{"formula": "SiO2", "sg": "Cc", "xc": "LAK", "remark": "doubtful: it includes the strain energy of another functional's geometry", "enthalpy of formation [eV atom⁻¹]": -3.06, "observed": "formation enthalpy = -907.4 kJ/mol (298.15 K, assessed thermochemical data)"}
{"formula": "trigonal SbI3", "case": "two-dimensional crystal, 1-layer-thick film", "xc": "SevenNet-0+D3(BJ) (machine-learned potential)", "enthalpy of formation [eV atom⁻¹]": -0.63}
{"formula": "Ba4ZrPb3O12", "sg": "Im-3m", "xc": "LDA", "enthalpy of formation [eV atom⁻¹]": -2.47}
{"formula": "NbSiC2", "sg": "R3m", "xc": "PBEsol", "enthalpy of formation [eV atom⁻¹]": 0.12}
{"formula": "InGaNAs", "sg": "R3m", "xc": "PET-OMat-S (machine-learned potential)", "enthalpy of formation [eV atom⁻¹]": 0.18}
{"formula": "SnO2", "sg": "P3221", "xc": "PBEsol", "enthalpy of formation [eV atom⁻¹]": -1.38, "observed": "SnO2 (rutile, P42/mnm): formation enthalpy = -138.8 kcal/mol"}
{"formula": "Zr5CN4", "sg": "I4/mmm", "xc": "LDA", "remark": "doubtful: it includes the strain energy of another functional's geometry", "enthalpy of formation [eV atom⁻¹]": -2.00}
{"formula": "MgZnAsCl", "sg": "P3m1", "case": "two-dimensional crystal, 1-layer-thick film", "xc": "LDA", "remark": "doubtful: it includes the strain energy of another functional's geometry", "enthalpy of formation [eV atom⁻¹]": -0.69}
{"formula": "CoFe", "sg": "P-6m2", "xc": "PET-OMat-S (machine-learned potential)", "remark": "not the ground state", "enthalpy of formation [eV atom⁻¹]": 0.07}
{"formula": "ordered NaCl0.5Br0.5", "sg": "R-3m", "xc": "PET-OMat-S+D3(BJ) (machine-learned potential)", "enthalpy of formation [eV atom⁻¹]": -1.95}
{"formula": "Zr2Ti2Te7Se", "case": "two-dimensional crystal", "xc": "PBE", "enthalpy of formation [eV atom⁻¹]": -0.83}
{"formula": "ordered AlP0.875Sb0.125", "sg": "Cm", "xc": "PBE+D3(BJ)", "enthalpy of formation [eV atom⁻¹]": -0.49}
{"formula": "zincblende Si0.5Sn0.5", "xc": "LDA", "enthalpy of formation [eV atom⁻¹]": 0.14}
{"formula": "CdHgZnTe3", "sg": "Imm2", "xc": "LDA", "remark": "doubtful: it includes the strain energy of another functional's geometry", "enthalpy of formation [eV atom⁻¹]": -0.29}
{"formula": "SnO", "sg": "Pmn21", "xc": "r2SCAN", "remark": "doubtful: it includes the strain energy of another functional's geometry", "enthalpy of formation [eV atom⁻¹]": -1.33, "observed": "SnO (P4/nmm): formation enthalpy = -285.8 kJ/mol (298 K)"}
{"formula": "GeSiO4", "sg": "I41md", "xc": "PBE", "enthalpy of formation [eV atom⁻¹]": -2.08}
{"formula": "Pt2Mo-type VNi2", "xc": "PBE", "remark": "doubtful: it includes the strain energy of another functional's geometry", "enthalpy of formation [eV atom⁻¹]": -0.23}
{"formula": "PtS2", "sg": "P-3m1", "xc": "rVV10", "remark": "doubtful: it includes the strain energy of another functional's geometry", "enthalpy of formation [eV atom⁻¹]": -0.45, "observed": "formation enthalpy = -108.8 kJ/mol"}
{"formula": "Au2In3Sn", "sg": "R-3m", "xc": "vdW-DF-C09", "remark": "doubtful: it includes the strain energy of another functional's geometry", "enthalpy of formation [eV atom⁻¹]": -0.13}
{"formula": "ordered Ta0.5Nb0.5P", "sg": "Imm2", "xc": "PBEsol", "enthalpy of formation [eV atom⁻¹]": -1.07}
{"formula": "In2Ga2AlSb2As3", "sg": "Cm", "xc": "PBE", "enthalpy of formation [eV atom⁻¹]": -0.24}
{"formula": "Hf6Al2CN", "sg": "C2/m", "xc": "PBE", "remark": "doubtful: it includes the strain energy of another functional's geometry", "enthalpy of formation [eV atom⁻¹]": -0.79}
{"formula": "SrCu2Ga", "sg": "R-3m", "xc": "PBE+D4", "remark": "doubtful: it includes the strain energy of another functional's geometry", "enthalpy of formation [eV atom⁻¹]": -0.14}
{"formula": "NaLiTaNbO6", "sg": "R3", "xc": "PBEsol", "enthalpy of formation [eV atom⁻¹]": -2.66}
{"formula": "BiSbTe3", "sg": "P21/m", "xc": "r2SCAN+rVV10", "remark": "doubtful: it includes the strain energy of another functional's geometry", "enthalpy of formation [eV atom⁻¹]": -0.19}
{"formula": "ordered Al0.5In1.5O3", "sg": "R3", "xc": "LDA", "enthalpy of formation [eV atom⁻¹]": -2.28}
{"formula": "Hf5ZrN6", "sg": "C2/m", "xc": "PBE", "remark": "doubtful: it includes the strain energy of another functional's geometry", "enthalpy of formation [eV atom⁻¹]": -1.88}
{"formula": "B5N2P3", "sg": "Imm2", "xc": "PET-OMat-S+D3(BJ) (machine-learned potential)", "enthalpy of formation [eV atom⁻¹]": -0.44}
{"formula": "VSe2", "sg": "P-3m1", "case": "two-dimensional crystal, 1-layer-thick film", "xc": "vdW-DF", "remark": "doubtful: it includes the strain energy of another functional's geometry", "enthalpy of formation [eV atom⁻¹]": -0.57}
{"formula": "InGa5AsP2Sb3", "sg": "Cm", "xc": "PBE", "enthalpy of formation [eV atom⁻¹]": -0.22}
{"formula": "TiNbMo2", "sg": "Imm2", "xc": "r2SCAN", "enthalpy of formation [eV atom⁻¹]": -0.13}
{"formula": "HfSiO4", "sg": "P2", "xc": "SevenNet-0 (machine-learned potential)", "enthalpy of formation [eV atom⁻¹]": -3.08, "observed": "HfSiO4 (hafnon (zircon structure), I41/amd): formation enthalpy = -2050.6 kJ/mol, or -3.5422 eV/atom (298 K, drop solution calorimetry)"}